DFT results

PbSeO4 (I41/a), temperature: 300 / Boltzmann equation in PET-MAD, on a structure that the potential relaxed and DFT didn't / mean lattice thermal conductivity at 300 K by the Boltzmann equation in a learned potential: 1.27 W/(m K) / lattice thermal conductivity in its best direction at 300 K by the Boltzmann equation in a learned potential: 1.50 W/(m K) / lattice thermal conductivity in its worst direction at 300 K by the Boltzmann equation in a learned potential: 0.81 W/(m K) / ratio of the best direction's lattice thermal conductivity to the worst's at 300 K by the Boltzmann equation in a learned potential: 1.86 / mean lattice thermal conductivity with one isotope of each element at 300 K by the Boltzmann equation in a learned potential: 1.28 W/(m K) / mean width of the phonons, as a share of their frequency, at 300 K by the Boltzmann equation in a learned potential: 4.0 %
LuBaTe₂ (R3̄m, rhombohedral) / r2SCAN+rVV10, for the best-conducting or the mean polarisation / energy of the lowest plasmon for the best-conducting or the mean polarisation: 11.64 eV
Ru₂YSi₂ (I4/mmm, tetragonal) / DFT-PBEsol / phonon-limited resistivity at 300 K along the best direction: 10.78 μΩ cm / ratio of the highest to the lowest resistivity by direction: 1.76 / phonon-limited resistivity at 77 K by Ziman's formula: 2.07 μΩ cm / rise of the phonon-limited resistivity with temperature at 300 K: 0.38 % per K / Drude lifetime of the electrons at 300 K: 14.5 fs / plasma energy in PBEsol: 4.72 eV
HfNiS₂Br₂ (R3̄m, rhombohedral) / r2SCAN+rVV10 (remark: the magnetic order is undecided) / magnetic moment: 0.33 μB/atom
Ba2InO3Br (P4/nmm) / r2SCAN+rVV10 / largest Brillouin figure n⁷p²/ρv: 56.6 10⁻⁹ m² s/kg / change of the mean refractive index with pressure: 6.33 10⁻³ per GPa / largest stress-optic coefficient: 7.3 per TPa / largest acousto-optic figure of merit for longitudinal sound: 12.49 10⁻¹⁵ s³/kg
TiTlLi₃Se₄ (R3m, rhombohedral), temperature: 600, doping: 21 / a relaxation time of 10 fs in r2SCAN with spin-orbit coupling / peak power factor with electrons at 600 K for 10 fs: 29.7 μW/(cm K²) / peak power factor with holes at 600 K for 10 fs: 37.0 μW/(cm K²)
BaRb₃SbTe (P6̄m2, hexagonal) / DD-RSH-CAM with spin-orbit coupling / calculated excess of the least direct gap over the band gap by DD-RSH-CAM: 0.00 eV
SnBaS₂ (P2₁/c, monoclinic) / r2SCAN+rVV10 / volume: 28.1 Å³/atom [observed: volume 28.57 Å³/atom (diffraction)]
HgTaO3 (Amm2) / hybrid DFT (HSE06) / calculated band gap: 0.00 eV
PO₂ (Fdd2, orthorhombic) / hybrid DFT (HSE06) / electronic permittivity: 2.46 / lowest optical vibration at Γ: 34 cm⁻¹ / highest vibration at Γ, with the longitudinal shift: 1385 cm⁻¹
Rh₃₀Sc₆Ge₁₉ (P6̄, hexagonal) / DFT (r2SCAN) / formation energy: -0.73 eV/atom
Ca₆N₃H₂I (P3̄m1, trigonal) / r2SCAN+rVV10 / largest Brillouin figure n⁷p²/ρv: 313 10⁻⁹ m² s/kg / change of the mean refractive index with pressure: 9.22 10⁻³ per GPa / largest stress-optic coefficient: 5.87 per TPa / largest acousto-optic figure of merit for longitudinal sound: 9.10 10⁻¹⁵ s³/kg
PtMgLiGe (F4̄3m, cubic) / DFT (r2SCAN) / width of the clear window above the lowest plasmon: 0.00 eV / width of the hyperbolic range of photon energy: 0.00 eV / chroma C*: 41 / lightness L*: 53 / redness a*: 37 / yellowness b*: -17
potassium amide (P2₁/m, monoclinic) / optB86b-vdW / formation energy: -0.41 eV/atom [observed: formation enthalpy -28.3 kcal/mol (298 K)]
YAl2Si2 (P-3m1) / DFT (r2SCAN) / highest vibration at Γ, without the longitudinal shift: 382 cm⁻¹ / lowest optical vibration: 152 cm⁻¹ / root-mean-square frequency of the vibrations: 260 cm⁻¹
cesium dibromochloride (R3m, rhombohedral) / hybrid DFT (HSE06) / calculated band gap: 3.29 eV